Calculations on ordered Zr0.5Ti0.5Te2 (P2/m) ([010]–[100] shear strain: +1.8%) with rVV10 (remark: doubtful) yield a density of states within about 0.2 eV of the Fermi level of 0.382 states/eV per atom.
Calculations on Ir2VTa (I-4m2) (using the TaCoIr2 cell parameters) with HSE yield a density of states within about 0.2 eV of the Fermi level of 0.549 states/eV per atom and a mean Fermi velocity of 4.280 10⁵ m/s.
With HSE, we obtain for ZnAuTi4 (P4/mmm) a density of states within about 0.2 eV of the Fermi level of 0.470 states/eV per atom.
With r2SCAN+rVV10, we obtain for MoHfS3Te (P3m1) (-0.8% biaxial strain parallel to (0001)) a density of states within about 0.2 eV of the Fermi level of 0.292 states/eV per atom, an energy relative to the unstrained cell of 1.854 meV/atom and a mean in-plane stress, positive in tension of -1.743 GPa.
Calculations on Ga3AgSc2 (Pmm2) (at p = 16 GPa) with vdW-DF3-opt1 yield a density of states within about 0.2 eV of the Fermi level of 0.539 states/eV per atom.
With AM05+SOC, we obtain for CuNiMn (I4mm) a density of states within about 0.2 eV of the Fermi level of 0.624 states/eV per atom, a largest spin moment on one atom of 3.298 μB and a largest orbital moment on one atom, in size of 0.050 μB.
Calculations on PdPtCa2 (Fm-3m) with r²SCAN yield a density of states within about 0.2 eV of the Fermi level of 0.225 states/eV per atom, a shear modulus (Hill average) of 24.18 GPa, a Young's modulus (Hill average) of 65.15 GPa, an elastic constant C11 of 90.21 GPa, an elastic constant C12 of 61.50 GPa and an elastic constant C44 of 34.29 GPa.
With AM05, we obtain for NiAu4Ag (P4/mmm) (+4.5% shear strain between [100] and [001]) a density of states within about 0.2 eV of the Fermi level of 0.485 states/eV per atom.
Calculations on Sc2SbBi (P6_3/mmc) (at p = 1.5 GPa) with vdW-DF-cx yield a density of states within about 0.2 eV of the Fermi level of 0.226 states/eV per atom.
Calculations on AlInPBi (Pmm2) with LDA (VWN) yield a density of states within about 0.2 eV of the Fermi level of 0.054 states/eV per atom.
Calculations on Ga3Mg (P4/mmm) with HSE yield a density of states within about 0.2 eV of the Fermi level of 0.303 states/eV per atom and a mean Fermi velocity of 14.64 10⁵ m/s.
Calculations on MoCu2Br6 (R-3) with DFT-LDA yield a density of states within about 0.2 eV of the Fermi level of 0.491 states/eV per atom, a spin polarisation near the Fermi level of 99.76 % and a largest spin moment on one atom of 2.046 μB.
Calculations on Ga2In2Ba (I4/mmm) (+3.6% biaxial strain parallel to (110)) with GGA-PBEsol yield a density of states within about 0.2 eV of the Fermi level of 0.317 states/eV per atom, an energy relative to the unstrained cell of 17.72 meV/atom and a mean in-plane stress, positive in tension of 2.890 GPa.
With r2SCAN+SOC, we obtain for YPt4CuGa2 (P4/mmm) a density of states within about 0.2 eV of the Fermi level of 0.372 states/eV per atom.
With DFT-LDA, we obtain for PdSe2F (C222_1) (under uniaxial strain of +3% in the [100] direction, other dimensions fixed) a density of states within about 0.2 eV of the Fermi level of 0.528 states/eV per atom.
With r²SCAN, we obtain for CoV3Hf2 (R-3m) (under uniaxial strain of +2% in the [11-20] direction, other dimensions fixed) a density of states within about 0.2 eV of the Fermi level of 0.636 states/eV per atom, an energy relative to the unstrained cell of 4.775 meV/atom and a uniaxial stress, positive in tension of 4.880 GPa.
Calculations on W2Cr3Mo (Amm2) with AM05 yield a density of states within about 0.2 eV of the Fermi level of 0.660 states/eV per atom.
Calculations on Al3Co2Ag (P4/mmm) with HSE yield a density of states within about 0.2 eV of the Fermi level of 0.282 states/eV per atom, a shear modulus (Hill average) of 82.35 GPa, a Young's modulus (Hill average) of 207.5 GPa, an elastic constant C11 of 313.1 GPa, an elastic constant C12 of 66.83 GPa and an elastic constant C13 of 102.5 GPa.
Calculations on CdPt5 (P4/mmm) with optB88-vdW yield a density of states within about 0.2 eV of the Fermi level of 1.357 states/eV per atom.
Calculations on Cd5S3Se2 (Immm) with DFT-LDA yield a density of states within about 0.2 eV of the Fermi level of 0.226 states/eV per atom.
Calculations on CrZnO3 (R-3) with GAM yield a density of states within about 0.2 eV of the Fermi level of 0.621 states/eV per atom, a spin polarisation near the Fermi level of 100 % and a largest spin moment on one atom of 2.365 μB.
With r²SCAN, we obtain for HfMoSi (Ima2) a density of states within about 0.2 eV of the Fermi level of 0.525 states/eV per atom, a Drude plasma energy (mean over directions) of 2.353 eV and a resistivity times mean free path, ρλ (mean over directions) of 28.51 10⁻¹⁶ Ω m².
With r2SCAN+rVV10, we obtain for CSi3 (P-6m2) a density of states within about 0.2 eV of the Fermi level of 0.138 states/eV per atom.
Calculations on GaLiPdBa (R3m) (using the BaPdCuGa cell parameters) with DFT-LDA yield a density of states within about 0.2 eV of the Fermi level of 0.731 states/eV per atom and a mean Fermi velocity of 3.265 10⁵ m/s.
With HSE, we obtain for IrGe (R-3m) a density of states within about 0.2 eV of the Fermi level of 0.373 states/eV per atom and a mean Fermi velocity of 7.722 10⁵ m/s.
Calculations on NbVZrN3 (P3m1) with revTPSS yield a density of states within about 0.2 eV of the Fermi level of 0.609 states/eV per atom.
With TASK, we obtain for Cr2Se3 (R-3c) a density of states within about 0.2 eV of the Fermi level of 0.141 states/eV per atom, a spin polarisation near the Fermi level of 99.71 % and a largest spin moment on one atom of 3.477 μB. As measured, Cr2Se3 (R-3) has an ordered moment of 2.6 μB (for Cr, 6.5 K, quoted from the magnetic structure study of Adachi et al.).
Calculations on nickel(II) telluride (NiTe) (R3m) with r2SCAN+SOC yield a density of states within about 0.2 eV of the Fermi level of 0.545 states/eV per atom.
With MS1, we obtain for MoZnN2 (P6_3mc) a density of states within about 0.2 eV of the Fermi level of 0.024 states/eV per atom.
Calculations on epsilon-Fe2N-type ditungsten carbide with HSE yield a density of states within about 0.2 eV of the Fermi level of 0.465 states/eV per atom.
Calculations on Cu2ZnSiO4 (I-4) with GGA-PBEsol yield a density of states within about 0.2 eV of the Fermi level of 0.557 states/eV per atom.
With DFT-LDA, we obtain for HfNb3CN3 (Pm-3m) a density of states within about 0.2 eV of the Fermi level of 0.460 states/eV per atom, a shear modulus (Hill average) of 172.8 GPa, a Young's modulus (Hill average) of 442.5 GPa, an elastic constant C11 of 695.1 GPa, an elastic constant C12 of 155.3 GPa and an elastic constant C44 of 127.3 GPa.